Simulation summary

Compound  Space group  Case  Functional  Remark  Result  measured
CsVBr3  P63/mmc  +4.5% biaxial strain in the (10-10) plane, other dimensions held  PBEsol  not the ground state  total magnetic moment per atom 0.6 μB/atom  -
Heusler InCu₂La  -  -4.5% uniaxial deformation along [111]  LDA  -  mean density of states in a window of roughly ±0.2 eV centred on EF 0.362 states/eV per atom; average band velocity magnitude at EF 5.117 10⁵ m/s; energy difference ΔE with respect to the unstrained lattice 11.06 meV per atom; σ (uniaxial, tension positive) -4.834 GPa  -
tetragonal Li₆S₂ClI  P4/mmm  -  r²SCAN  doubtful  effective mass of electrons 0.40 m0  -
tetragonal MoLa₂SbSe₂  P4̄m2  P = 3 GPa  AM05  -  calculated electronic band gap 0.0 eV  -
cinnabar-type mercury selenide  P3₁21  (101̄0)-plane biaxial strain: +4.5%, cell clamped out of plane  PBEsol  -  average nearest-neighbour interatomic distance 2.528 Å; minimum first-shell coordination distance d_min of Hg 2.526 Å; maximum first-shell bond length around mercury 2.532 Å  -
tetragonal Ni₂Pt₃Co₂Pd  P4mm  -  PBE  -  total magnetic moment per atom 0.8 μB/atom  -
cubic ReW  Pm3̄m  -  PBE  -  mean density of states in a window of roughly ±0.2 eV centred on EF 0.848 states/eV per atom; average band velocity magnitude at EF 6.407 10⁵ m/s; Drude plasma energy ħω_p averaged over directions 8.675 eV; orientation-averaged ρλ product 4.882 10⁻¹⁶ Ω m²  -
magnetite (iron(II,III) oxide)  Fd3̄m  -  LDA  -  total magnetic moment per atom 0.6 μB/atom  saturation moment per atom = 0.6 μB (0 K)
orthorhombic Ta₃S₂  Aem2  (100) biaxial strain, ε = -1.5%  CHGNet 0.3.0 (machine-learned potential)  -  volume per atom 18 Å³ per atom  unstrained Ta3S2 (Aem2): volume = 18.05 Å³/atom (diffraction)
cubic rubidium cadmium fluoride (RbCdF₃)  Pm3̄m  (110) biaxial strain, ε = -0.75%  PBE  -  effective mass of electrons 0.43 m0  -
InGa5N6  Cm  -  PBE  -  calculated electronic band gap 1.3 eV  -
tetragonal Ti₂ZrPb₃O₉  P4/mmm  -  LDA  -  directionally averaged hole effective mass (harmonic mean) 0.407 m0  -
rhombohedral perovskite rubidium germanium iodide  -  (101̄0) biaxial strain, ε = +3%  PBEsol  -  lattice constant c 10.40 Å; ρ_calc 4.372 g cm⁻³; strain perpendicular to the (101̄0) plane -1.843 %  -
trigonal MoNb₂ZrN₄  P3m1  in the unit cell of ZrW₂MoN₄  LDA  -  mean density of states in a window of roughly ±0.2 eV centred on EF 0.288 states/eV per atom  -
BiSeI  Pnma  -  PET-OMAD-S+D3(BJ) (machine-learned potential)  -  volume per atom 29 Å³ per atom  volume = 32.34 Å³/atom (293 K, diffraction)
PtCo6CuAl8  Pmmm  -  LDA  -  mean density of states in a window of roughly ±0.4 eV centred on EF 0.437 states/eV per atom  -
TaMo2N3  P-3m1  -1.5% biaxial strain in the (10-10) plane  PBEsol  -  volume per atom 10 Å³ per atom  -
monoclinic PtHfS₄  P2/m  -  PBE+D3(BJ)  -  effective mass of electrons 0.41 m0  -
CaCO3  Pnma  +1% uniaxial strain along [001]  PBE  -  lattice parameter along the a axis 6.639 Å; unit-cell parameter b 8.496 Å; lattice constant c 4.588 Å; ρ_calc 2.569 g cm⁻³; average nearest-neighbour interatomic distance 1.515 Å; minimum first-shell coordination distance d_min of Ca 2.387 Å  CaCO3 (Pnma): a = 5.743, b = 4.962, c = 7.969 Å (diffraction, on the paper's own axes); unstrained CaCO3 (aragonite, Pnma): density = 2.947 g/cm³ (measured specific gravity)
YFeGeO5  P1  -  r²SCAN  -  maximum atom-resolved spin moment 3.930 μB  -
trigonal SnCd₃S₂Se₂  P3m1  -  LDA (VWN)  doubtful  directionally averaged hole effective mass (harmonic mean) 0.358 m0  -
cubic boron phosphide  -  -  r²SCAN  -  ν_VRH 0.117; Vickers hardness (empirical model) 26.48 GPa; longitudinal sound speed in the polycrystalline material 11.64 km/s; polycrystalline transverse sound velocity 7.670 km/s; Debye temperature from elastic wave velocities 1103 K  Poisson's ratio = 0.19, Vickers hardness = 29 GPa (polycrystal, load 4 N, Vickers), Debye temperature = 985 K
tetragonal AgNaO  P4₂/mmc  -  SevenNet-l3i5 (machine-learned potential)  -  volume per atom 16 Å³ per atom  AgNaO (I-4m2): volume = 17.37 Å³/atom (diffraction)
monoclinic ZnCd₃Se₄  Pm  +0.8% uniaxial deformation along [100]  PBEsol  -  directionally averaged hole effective mass (harmonic mean) 0.184 m0; energy difference ΔE with respect to the unstrained lattice 0.297 meV per atom; σ (uniaxial, tension positive) 0.546 GPa  -
VMo2N3  P-6m2  -  PBE  doubtful: it includes the strain energy of another functional's geometry  E_form -0.6 eV atom⁻¹  -
beta-TaNO  P21/c  +1.5% uniaxial strain along [100], other dimensions held  PBE  doubtful  directionally averaged hole effective mass (harmonic mean) 1.172 m0  -
anti-Ruddlesden-Popper Ba4Sb2O  I4/mmm  -  LDA  -  elastic modulus C33 74.75 GPa; elastic modulus C44 17.09 GPa  -
BN  F-43m  -1.5% uniaxial strain along [111]  LDA  -  energy difference ΔE with respect to the unstrained lattice 4.226 meV per atom; σ (uniaxial, tension positive) -15.89 GPa  -
CoPt2Ni  P3m1  +3% biaxial strain in the (0001) plane  WC  -  calculated electronic band gap 0.0 eV  -
rhombohedral ZnAu₄  R3̄m  (0001) biaxial strain, ε = -1.2%  PBE  doubtful  mean density of states in a window of roughly ±0.2 eV centred on EF 0.286 states/eV per atom; energy difference ΔE with respect to the unstrained lattice 2.834 meV per atom  -
hexagonal NbTa₂N₃  P6̄  (101̄0) biaxial strain, ε = +2%  revTPSS  doubtful: the average over energy may be far from the value at the Fermi level itself, and can even change the other way  mean density of states in a window of roughly ±0.2 eV centred on EF 0.112 states/eV per atom  -
orthorhombic SnGeO₄  Cmmm  -  PBE+D3  -  volume per atom 11 Å³ per atom  -